Ni7W [I4/mmm], lattice parameters set to WPd7 values / vdW-DF-C09 / calculated bandgap: 0.0 eV
Bi4SSeTe4 [P2/m], -0.75% uniaxial strain parallel to [010] / evGW@r2SCAN / calculated bandgap: 0.7 eV
C3H6S [P21/c] / rVV10 / calculated bandgap: 1.8 eV
C24H12 [P21/c], 3 GPa / LDA / calculated bandgap: 2.1 eV [experiment: C24H12 (P21/c): optical gap = 2.8 eV (film, 100 nm, electron energy-loss spectroscopy)]
CaLaPd2Si4 [Amm2] / HSE06 / calculated bandgap: 0.0 eV
Al2Bi2Se5 [P-3m1], lattice parameters set to In2Bi2Se5 values / r2SCAN+rVV10 / calculated bandgap: 0.0 eV
Ca3V2O8 [C2], on the lattice of Sr3V2O8 / LDA / calculated bandgap: 3.4 eV [experiment: unstrained Ca3V2O8 (R3c): band gap = 3.55 eV (powder, UV-vis diffuse reflectance)]
Al3NbRu4 [Cmmm] / r²SCAN / calculated bandgap: 0.0 eV